crystal & symmetry & system & functional & result & experiment \\
\hline
RbSnP & P3m1 & - & hybrid DFT (HSE06) & calculated lowest direct band-gap energy E$_{dir}$ 1.182 eV & - \\
Al$_5$P$_3$As$_2$ & Imm2 & - & DFT-LDA & harmonic average of the effective mass of holes over crystal directions 0.407 m_e & - \\
AuIn2 & P4/mmm & on the lattice of PdIn2 & DFT (r2SCAN) & avg. NN distance r$_{NN}$ 2.784 Å; mean distance d$_{avg}$ of the 12 nearest atoms from the Au site 2.971 Å & - \\
AgCu$_3$Cl$_4$ & I-42m & - & GW (G0W0 from HSE06) & calculated lowest direct band-gap energy E$_{dir}$ 2.454 eV & - \\
AlYO$_3$ & Imma & uniaxial strain ε = -1% along [100] & SCAN+rVV10 & average volume per atom 10.0 Å³ per atom & unstrained AlYO3 (P63/mmc): volume 12.34 Å³/atom (diffraction) \\
cotunnite HfO$_2$ & Pnma & -2.4% biaxial strain parallel to (001) & PET-MAD-S 1.6 (machine-learned potential) & energy relative to the unstrained structure 16.99 meV/atom; mean in-plane stress σ$_∥$ (positive = tensile) -11.80 GPa & - \\
CoNi2Cu3Zn3Al3 & Cmm2 & - & r²SCAN+rVV10 & average volume per atom 12.0 Å³ per atom & - \\
Bi$_3$SbS$_3$Te$_3$ & Pm & uniaxial strain ε = -2.4% along [010] & rVV10 & energy relative to the unstrained structure 3.439 meV/atom; σ$_{uniaxial}$ (tensile > 0) -1.495 GPa & - \\
SrMgAg2Ga2 & P-3m1 & - & LDA (VWN) & density of states within about 0.2 eV of the Fermi energy 0.411 states/eV per atom & - \\
TiSiO4 & Cmmm & +1.5% shear strain between [010] and [001] & BLYP & calculated lowest direct band-gap energy E$_{dir}$ 1.082 eV & - \\
CoCs$_2$Cl$_6$ & Fm-3m & - & DFT (PBEsol) & density of states within about 0.4 eV of the Fermi energy 0.891 states/eV per atom; near-E$_F$ spin polarization -50.63 %; G$_{Hill}$ 5.71 GPa; Young's modulus (Voigt–Reuss–Hill average) 14.76 GPa; elastic modulus C$_{11}$ 17.41 GPa; elastic modulus C$_{12}$ 9.18 GPa & - \\
Al$_5$PtZn & P4/mmm & - & DFT (PBEsol) & intrinsic resistivity at 300 K 13.5 μΩ-cm & - \\